GGA-PBEsol predicts that Rb2NiO2 (space group I4/mmm) has a net moment of 0.40 μB per atom.
GGA-PBE predicts that NiCdO2 (space group R-3m) has a net moment of 0.50 μB per atom.
optB88-vdW gives cubic perovskite strontium cobaltite (space group Pm-3m) a net moment of 0.51 μB per atom. Measurements on it find a net moment of 0.5 μB/atom (on a bulk sample).
r²SCAN predicts that VBa2TeO6 (space group R-3m) has a net moment of 0.00 μB per atom.
GGA-PBE predicts that Cr2TiGe6 (space group C222) (-4.5% biaxial strain in the (001) plane, other dimensions held) has a net moment of 0.21 μB per atom.
GGA-PBEsol gives Bi2RuVO6 (space group P4/mmm) (at 12 GPa) a net moment of 0.06 μB per atom.
PBE+U predicts that NiSO3F (space group P21/c) has a net moment of 0.00 μB per atom.
GGA-PBEsol predicts that CoSnO3 (space group R-3) has a net moment of 0.00 μB per atom.
GGA-PBE predicts that VNbCN (space group Pmm2) (on the lattice of TaNbCN) has a net moment of 0.14 μB per atom.
GGA-PBEsol predicts that MnFe2Pt4Ni5 (space group Pmm2) (-3% uniaxial strain along [100]) has a net moment of 1.19 μB per atom.
rev-vdW-DF2 predicts that FeSe (ferrous selenide) (space group Cmme) (+2.4% biaxial strain in the (001) plane) has a net moment of 0.00 μB per atom.
r²SCAN predicts that Pb2FeTaO6 (space group Fm-3m) (+3% uniaxial strain along [111]) (remark: not the ground state) has a net moment of 0.50 μB per atom.